DFT results

| formula | symmetry | case | lab value | method | remark | result |
|---|---|---|---|---|---|---|
| SiO2 | C2 | - | SiO2 (P3121): volume = 12.58 Å³/atom (diffraction) | non-SCC DFTB (tight binding) | - | volume 16.2 Å³/atom |
| PdCu4Sb | F-43m, #216 | under 4 GPa | - | r2SCAN+rVV10 | - | density of states within about 0.2 eV of the Fermi level 0.375 states/eV per atom |
| MgGeN2 | R-3m, #166 | - | MgGeN2 (Pna21): band gap = 4.28 eV (film, optical transmittance) | revTPSS | - | computed smallest direct gap 0.945 eV |
| Mo3Rh | Pm-3n, #223 | - | - | PET-OMAD-S (machine-learned potential) | - | formation energy 0.00 eV/atom |
| KTlPdCl3Br | Pm, #6 | - | - | PBEsol | - | electron effective mass 0.87 m_e |
| GaAl4AsSb4 | R3m | - | - | HSE06 | - | computed band gap 0.38 eV |
| Pt10SnGe | P-1, #2 | - | - | LDA | doubtful: it includes the strain energy of another functional's geometry | energy of mixing from Pt5Ge and Pt5Sn in the C2/m structure 13.24 meV/atom |
| periclase (MgO) | - | under +4.5% shear between [001] and [110] | - | rigid-ion Morse (force field) | - | energy relative to the unstrained cell 6.333 meV/atom; shear stress 4.735 GPa |
| CsZn4P2As | P4/mmm, #123 | - | - | MACE-MPA-0+D3(BJ) (machine-learned potential) | - | formation energy -0.26 eV/atom |
| MoW2N6 | C222 | - | - | r2SCAN | doubtful: two programs disagree under PBEsol | hole mass (harmonic mean over directions) 0.747 m_e |
| BeZn4S3Se2 | R3m, #160 | - | - | MACE-MPA-0 (machine-learned potential) | - | elastic constant C44 26.08 GPa; Poisson's ratio (Hill average) 0.302; longitudinal speed of sound in a polycrystal 4.974 km/s; transverse speed of sound in a polycrystal 2.647 km/s; elastic Debye temperature 322.0 K |
| Ge7S2Se2Te3 | R-3m | - | - | r2SCAN | - | computed band gap 0.24 eV |
| 2H-WSe2 | P63/mmc | +1.8% shear strain between [11-20] and [0001] | unstrained WSe2 (layered bulk crystal, P63/mmc): band gap = 1.32 eV (scanning tunnelling spectroscopy) | HSE06+D3(BJ) | - | computed band gap 1.49 eV |
| MgY2Ag | Fm-3m, #225 | - | - | N12 | - | bulk modulus 50 GPa |
| Y3Ru2In | P4/mmm, #123 | +2% (110) biaxial strain | - | r2SCAN | - | volume 22.4 Å³/atom |
| YZrIn4 | F-43m, #216 | - | - | AM05 | - | density of states within about 0.2 eV of the Fermi level 0.512 states/eV per atom |